Calculated properties

At the PBEsol level, the point defect Re_Ge (site 2 of 3) in Ge4Ir (space group P3121, trigonal) (1 in 24) shows an average DOS within approximately ±0.4 eV of the Fermi level of 0.337 states/eV per atom.
At the sX-LDA level, the ordered In0.4Al0.6P0.8Sb0.2(11-20) surface (space group R3m, rhombohedral) (6.1 Å film) shows an E_vac − E_VBM of 5.5 eV.
At the LDA level, the In4Rh(001) surface (space group P4/mmm, tetragonal) (6.0 Å film) shows an average DOS within approximately ±0.2 eV of the Fermi level of 1.006 states/eV per atom.
At the r²SCAN level, a neutral Ni vacancy in MgScNi (space group P4/mmm) (24-atom cell) shows an average DOS within approximately ±0.4 eV of the Fermi level of 0.638 states/eV per atom.
According to r²SCAN, the point defect O_N in AtH4N (space group P-43m, cubic) (1 in 8) has a ΔE_sub of 3.9 eV.
At the LAK level, a neutral Ge vacancy in Hf2TaGe2 (space group P4/mbm) (30-atom cell) shows an average DOS within approximately ±0.4 eV of the Fermi level of 0.481 states/eV per atom.
At the r²SCAN level, the point defect Re_In in In2Pt (space group Fm-3m, cubic) (1 in 16) shows an average DOS within approximately ±0.4 eV of the Fermi level of 0.462 states/eV per atom.
According to HSE06, the Ni2Si(10-10) surface (space group P-62m, hexagonal) (5.5 Å film) (remark: doubtful) has a workfunction of 4.9 eV. When Ni2Si (Pnma) is measured, the work function is 4.94 eV.
According to HISS, BFe (space group Cmcm, orthorhombic) (remark: doubtful) has a cell volume per atom of 9 Å³ per atom. As measured, BFe (Pnma) has a volume of 8.23 Å³/atom (300 K, diffraction).
According to MACE-MPA-0 (machine-learned potential), the point defect Bi_Te in O3SrTe (space group P21/c, monoclinic) (1 in 8) has a ΔE_sub of 0.8 eV.
At the r²SCAN level, ordered Mg0.5Zn0.5Ga2Se3Te (space group C2, monoclinic) shows an orientationally averaged effective hole mass (harmonic average) of 0.373 m_e and an energy relative to the composition-weighted average of MgGa2Se3Te and ZnGa2Se3Te in their C2 forms of 17.78 meV per atom.
At the PBEsol level, Ba3Se2Po (space group P-3m1) shows a formation energy from the elements of -1.9 eV/atom.
At the vdW-DF-C09 level, the (100) surface of SrRuZnP (space group P4/nmm) (11.8 Å film) (remark: doubtful: it includes the strain energy of another functional's geometry) shows an E_surf of 1.1 J/m^2.
According to HSE06, the (001) surface of Ti4Ir3 (space group P-1) (11.7 Å film) has an average DOS within approximately ±0.2 eV of the Fermi level of 0.578 states/eV per atom.
According to TM, a vanadium substitutional on lead in rock-salt PbTe (1 in 16) (remark: doubtful: it includes the strain energy of another functional's geometry) has a ΔE_sub of 1.1 eV.
At the PET-MAD-S 1.6 (machine-learned potential) level, Au3BaSi (space group P4/nmm, tetragonal) shows a formation energy from the elements of -0.6 eV/atom.
According to GFN1-xTB (tight binding), 1T-Se2Zr (space group P-3m1, trigonal) (remark: doubtful: it relaxed to a cell whose proportions differ from the given one's by over 8%) has a cell volume per atom of 24 Å³ per atom.
According to SG4, the MoN2Zn(11-20) surface (space group P63mc, hexagonal) (5.8 Å film) (remark: doubtful: it includes the strain energy of another functional's geometry) has an E_surf of 2.7 J/m^2.
According to r²SCAN, the Bi4Pt2Rh(001) surface (space group C2/m, monoclinic) (18.2 Å film) has an E_surf of 1.0 J/m^2.
According to r²SCAN, the neutral point defect V_O (next to 1 Mn and 1 W) in Ba3Mn2O9W (space group P-3m1, trigonal) (30-atom cell) (remark: doubtful: the moment doesn't fit the electron count, so bands are partly filled on this k-mesh) has a net spin magnetic moment per cell of 16.24 μ_B and a largest local magnetic moment (spin contribution) of 3.727 μ_B.
At the optB88-vdW level, the C2HfTa(100) surface (space group P4/nmm, tetragonal) (9.6 Å film) (remark: doubtful: it includes the strain energy of another functional's geometry) shows an E_surf of 3.7 J/m^2.
At the HSE06 level, the point defect Mn_Mg in Au4LaMgZn2 (space group R-3m, rhombohedral) (1 in 4) shows a ΔE_sub of 0.5 eV.
At the r2SCAN+D3(BJ) level, ordered Zr0.5Ti0.5I2 (space group Cm, monoclinic) shows a formation energy from the elements of -1.2 eV/atom.
According to HSE06, the ordered In0.2Al0.8P0.4As0.6(100) surface (space group Imm2, orthorhombic) (6.0 Å film) has an E_vac − E_VBM of 5.5 eV.